DFT results

Compound	Space group	System	Functional	Remark	Result	measured
FeSi2	Cmce	-	revTPSS	-	computed band gap 0.96 eV	band gap 0.81 eV (beta (orthorhombic), single crystal, 70 K, optical transmission)
La4FeSb2Se10	Pbcm	-	HSE06+D3	D3 may have made this false	lattice constant a 15.391 Å; lattice constant b 7.803 Å; lattice constant c 13.785 Å	a = 15.596, b = 7.869, c = 13.96 Å (293 K, diffraction, on the paper's own axes)
AuBe5-type ZrNi5	-	-	r2SCANh	-	formation energy -0.31 eV per atom	formation enthalpy -210 kJ/mol
Hg7InS6Cl5	P-1	-	optB86b-vdW	-	computed band gap 1.46 eV	Hg7InS6Cl5 (triclinic): band gap 2.54 eV
Hg3Se2Br2	C2/m	-	HSE06+D3	-	lattice constant a 17.384 Å; lattice constant b 9.214 Å; lattice constant c 9.824 Å; cell angle β 90.58 degrees	a = 17.529, b = 9.408, c = 9.775 Å (on the paper's own axes)
AgSbO3	Fd-3m	-	HSE06, corrected for spin-orbit coupling	-	computed least direct gap 2.05 eV	band gap 2.3 eV (powder, spectroscopic ellipsometry)
PbTaSe2	P-6m2	-	PBE	-	formation energy -0.66 eV per atom	-
C15 LaPt2	Fd-3m	-	MACE-MPA-0 (a learned potential that was trained on PBE), at its own relaxed structure and not DFT's	-	volume 20.3 Å³ per atom	volume 19.58 Å³/atom (diffraction)
cubic CoSe2	Pa-3	-	revPBE+D3	-	formation energy -0.39 eV per atom	formation enthalpy -92.5 kJ/mol (298.15 K, from cell measurements at 343 to 431 K, electrochemical cell)
sillenite Bi12TiO20	-	-	r2SCAN0	-	elastic constant C33 135 GPa; elastic constant C44 21.5 GPa; elastic constant C66 21.5 GPa	C44 24 GPa (295 K)
NbPt3	P21/m	-	PET-MAD (a learned potential that was trained on r2SCAN), at its own relaxed structure and not DFT's	-	volume 15.7 Å³ per atom	volume 15.35 Å³/atom (diffraction)
CsCl-type CoAl	-	-	vdW-DF-cx	-	volume 11.3 Å³ per atom	-
orthorhombic CaCl2	Pnnm	-	PBE	-	lattice constant a 6.417 Å; lattice constant b 6.487 Å; lattice constant c 4.191 Å	a = 6.24, c = 4.2 Å (on the paper's own axes)
ZrSiS	P4/nmm	-	revTPSS	-	isotropic shear modulus 97.1 GPa; isotropic Young's modulus 235 GPa; isotropic Poisson's ratio 0.213; elastic constant C11 266 GPa; elastic constant C12 80.3 GPa; elastic constant C13 81.2 GPa	-
Pd2In3	P-3m1	-	revPBE+D3	-	volume 19.6 Å³ per atom	-
gamma-Ge3N4	Fd-3m	on the r2SCAN structure	QSGW with the vertex	-	computed band gap 4.15 eV	-
spinel ZnCo2O4	-	-	RPBE	the highest of several	LO phonon at Γ 609 cm⁻¹	-
Bi4GeTe7	P-3m1	-	r2SCAN+D4	-	formation energy -0.23 eV per atom	formation enthalpy -191 kJ/mol, or -0.165 eV/atom
Th3Si2	P4/mbm	-	rev-vdW-DF2	-	lattice constant a 7.825 Å; lattice constant c 4.138 Å	a = 7.841, c = 4.166 Å (tetragonal)
antifluorite K2S	-	structure relaxed with r2SCAN+rVV10	evGW0	-	computed least direct gap 4.83 eV	-
gamma-InSe	R3m	-	r2SCANh	-	computed least direct gap 1.37 eV	smallest direct gap 1.35 eV (rhombohedral)
α-MoO3	-	-	RPBE	it relaxed far from the starting structure; without LO-TO splitting	highest zone-center phonon 1015 cm⁻¹	highest zone-centre phonon 992 cm⁻¹ (alpha, orthorhombic layered, 300 K, micro-Raman)
β-MnS	F-43m	-	PBEsol	-	highest phonon at Γ with LO-TO splitting 336 cm⁻¹; LO phonon at Γ 336 cm⁻¹	-
Er	P63/mmc	-	B3LYP	perhaps far from converged in the k-mesh	isotropic shear modulus 27.9 GPa; isotropic Young's modulus 68.7 GPa; isotropic Poisson's ratio 0.231; elastic constant C11 86.9 GPa; elastic constant C12 28.9 GPa; elastic constant C13 20.7 GPa	shear modulus 29.6 GPa (low reliability), Young's modulus 73.4 GPa (hcp), Poisson's ratio 0.237 (hcp, 300 K), C11 84.1 GPa (single crystal), C12 29.29 GPa (hcp, 300 K), C13 22.6 GPa (hexagonal, single crystal, 298 K)
LaVI5O16	P21/c	-	PBE0	-	volume 15.7 Å³ per atom	volume 15.52 Å³/atom (293 K, diffraction)
YbB6	Pm-3m	-	PBEsol	-	volume 9.8 Å³ per atom	-
LiSrAlF6 (LiSAF)	-	-	RPBE	-	isotropic shear modulus 27.3 GPa; isotropic Young's modulus 69.7 GPa; isotropic Poisson's ratio 0.275; elastic constant C11 86.9 GPa; elastic constant C12 30.5 GPa; elastic constant C13 35.6 GPa	Young's modulus 109 GPa (trigonal, 300 K)
ThSi	Pnma	-	LDA	-	volume 23.1 Å³ per atom	volume 24.08 Å³/atom (diffraction)
KFeO2	Pbca	-	HSE06+D3	-	formation energy -1.84 eV per atom	formation enthalpy -691 kJ/mol (298 K, thermochemical tables)
LiZnP	F-43m	-	PBE	-	volume 15.9 Å³ per atom	volume 16.08 Å³/atom (diffraction)
P-phase NaNbO3	Pbcm	-	PBE0	-	volume 11.8 Å³ per atom	volume 11.92 Å³/atom (diffraction)
NaYTe4O10	P42/nbc	-	HSE06	-	lattice constant a 8.979 Å; lattice constant c 13.357 Å	a = 8.934, c = 13.485 Å (298 K, diffraction)